compound, space group, system, functional, remark, result, experiment
Sr2HfGeO6, Fm-3m, -, WC, doubtful, direction-averaged hole mass m_h (harmonic mean) 1.163 mₑ, -
Sc₃In₂AlN₆, "C2/m, No. 12", -1.6% (001) biaxial strain, DFT (PBEsol), -, volume per atom 11.0 Å³ per atom, -
WS₃, "P4̄2₁m, No. 113", -, PET-MAD-S 1.6 (machine-learned potential), doubtful, volume per atom 33.3 Å³ per atom, -
Ta₄VCN₄, "Cm, No. 8", "ε_[001] = +1.5%, uniaxial", r2SCAN meta-GGA, -, "density of states within about 0.2 eV of the Fermi energy 0.382 states/eV per atom; total energy per atom referenced to zero strain 3.478 meV per atom; σ (uniaxial, tension positive) 7.282 GPa", -
InGa3P3Sb, Pmm2, -, DFT (PBE), -, a 4.062 Å; cell length b 8.250 Å; c-axis length 5.768 Å; ρ 4.627 g/cm3; mean nearest-neighbor separation 2.455 Å, -
rhombohedral Al4C3, R-3m, -, WC, -, direction-averaged hole mass m_h (harmonic mean) 0.731 mₑ, -
SrMnInF7, C2/c, -, PBE+U, -, volume per atom 14.4 Å³ per atom, -
Cu₃In₂GaO₆, "C2/m, No. 12", -, r2SCAN meta-GGA, doubtful: it includes the strain energy of another functional's geometry, E_form -1.35 eV/atom, -
PtSi, "P6₃mc, No. 186", -, rSCAN, -, density of states within about 0.2 eV of the Fermi energy 0.306 states/eV per atom; ⟨v_F⟩ 9.791 10⁵ m/s, -
Ga₅P₃As₂, "R3m, No. 160", -, GFN1-xTB (tight binding), -, volume per atom 23.1 Å³ per atom, -
W₂MoSi₆, "C222, No. 21", -0.5% (001) biaxial strain, DFT (PBEsol), -, minimum optical phonon frequency ω_min at the Γ point (imaginary modes negative) 156.5 cm-1, -
α-Li₂O, -, -1.6% (111) biaxial strain, HSE06@PBE, -, theoretical smallest direct gap 7.248 eV, -
KCo₂In₉, "P6/mmm, No. 191", -3% (101̄0) biaxial strain, MACE-MPA-0 (machine-learned potential), -, total energy per atom referenced to zero strain 9.432 meV per atom; mean in-plane stress σ_∥ (positive = tensile) -2.147 GPa, -
Ir₄Ni₄Ge₃Si₅, "Pm, No. 6", -, DFT (PBE), -, density of states within about 0.4 eV of the Fermi energy 0.336 states/eV per atom, -
rock salt GeTe, -, -, DFT (PBEsol), -, volume per atom 25.7 Å³ per atom, volume = 26.81 Å³/atom (diffraction)
W7Mo, P-4m2, -1% uniaxial strain along [110], EAM (force field), -, "total energy per atom referenced to zero strain 1.672 meV per atom; σ (uniaxial, tension positive) -3.216 GPa", -
TiGeSi₂O₈, "P3m1, No. 156", -, r²SCAN+rVV10, -, direction-averaged hole mass m_h (harmonic mean) 1.886 mₑ, -
perovskite CsCaF₃, -, -, r2SCAN meta-GGA, -, ρ 4.144 g/cm3; mean nearest-neighbor separation 2.446 Å; a 4.517 Å; average Ca-site bond length (6 nearest neighbors) 2.259 Å, a = 4.52 Å (perovskite)
Ga₃AlAs₂Bi₂, "Cm, No. 8", in the Ga₃AlAs₂Sb₂ lattice, r2SCAN meta-GGA, -, theoretical E_gap 0.00 eV, -
Ta₃NbC₄, "Pm3̄m, No. 221", "(001) biaxial strain, ε_∥ = +2.4%, ε_⊥ = 0", r2SCAN meta-GGA, -, electronic density of states at the Fermi level N(E_F) 0.343 states/eV per atom, -
MgZrTa2O8, Cm, -, HSE06@PBE, -, theoretical E_gap 5.14 eV, -
Cd6SSe5, Cm, -, r2SCAN meta-GGA, -, a 22.39 Å; cell length b 4.310 Å; c-axis length 7.464 Å; ρ 5.384 g/cm3; mean nearest-neighbor separation 2.620 Å; conventional unit-cell parameter β 109.4 °, -
macedonite (PbTiO₃), -, -, r2SCAN meta-GGA, -, volume per atom 12.9 Å³ per atom, "volume = 12.68 Å³/atom (298 K, diffraction)"
moschelite (HgI), -, -, PET-OMAD-S+D3(BJ) (machine-learned potential), -, volume per atom 31.3 Å³ per atom, volume = 35.39 Å³/atom (diffraction)